Computed values

C7H12Cl6N6O6 (space group C2, No. 5), at p = 1 GPa
functional: r²SCAN0
computed energy band gap: 6.4 eV

Al2CaAs2 (space group P63/mmc, No. 194)
functional: HSE03
computed energy band gap: 0.7 eV

Si4Ge3Sn (space group Pmm2)
functional: B3LYP
computed energy band gap: 1.6 eV

Ga3Al3Rh4Ir2 (space group Pmmm, No. 47), +0.8% [100] uniaxial strain
functional: HSE12
computed energy band gap: 0.0 eV

SnPb5S5Se (space group Pm, No. 6)
functional: PBEsol
computed energy band gap: 0.0 eV

Ag3K2CsC6 (space group C2/m, No. 12)
functional: EV93
computed energy band gap: 2.9 eV

Co2Mg (space group Fd-3m, No. 227), up-up-down-down spin configuration
functional: EV93
computed energy band gap: 0.0 eV

Lu2Mn2O7 (space group Fd-3m), at 4 GPa
functional: HSE06
computed energy band gap: 2.8 eV

NbBaP2 (space group R-3m, No. 166)
functional: HISS
computed energy band gap: 0.0 eV

Zn4AuCdCa2 (space group Pm, No. 6)
functional: r²SCAN
computed energy band gap: 0.0 eV

AlNi4Hf2Mg (space group P-31m, No. 162)
functional: r²SCAN
computed energy band gap: 0.0 eV

NiV3S6 (space group R-3, No. 148)
functional: LDA
computed energy band gap: 0.0 eV

InAu4 (space group I4/m, No. 87)
functional: BEEF-vdW
computed energy band gap: 0.0 eV

MnGe4Se5 (space group I4, No. 79)
functional: HISS
remark: not the ground state
computed energy band gap: 1.3 eV

sulfur dioxide (SO2) (space group P21, No. 4), at p = 1 GPa
functional: rev-vdW-DF2
computed energy band gap: 2.1 eV

AlScY2O6 (space group C2/m, No. 12)
functional: GW (G0W0@HSE06)
computed energy band gap: 6.5 eV

Al2PtCo3Ir2 (space group Pmmm, No. 47), (001) biaxial strain, ε = +0.5%
functional: HSE06
computed energy band gap: 0.0 eV

carbon diselenide (CSe2) (space group R-3c, No. 167)
functional: rev-vdW-DF2
computed energy band gap: 2.0 eV

TiZrS4 (space group P2/m, No. 10), (100) biaxial strain, ε = -3%
functional: M08-SO
computed energy band gap: 3.0 eV

Ne (space group Fm-3m)
functional: rVV10
computed energy band gap: 11.6 eV
measured: Ne (Fm-3m): band gap 21.58 eV (at an unstated temperature, by optical transmission, on a film)

ScAu2O4 (space group I41/a)
functional: PBEsol
computed energy band gap: 0.0 eV

Cu6S3Se2Te (space group R3m)
functional: HSE06
computed energy band gap: 0.0 eV

LaBaNaBr6 (space group P3, No. 143), (0001) biaxial strain, ε = +1%
functional: r²SCAN+D4
computed energy band gap: 3.6 eV

RuRh3Al4 (space group P4/mmm)
functional: HSE06
computed energy band gap: 0.0 eV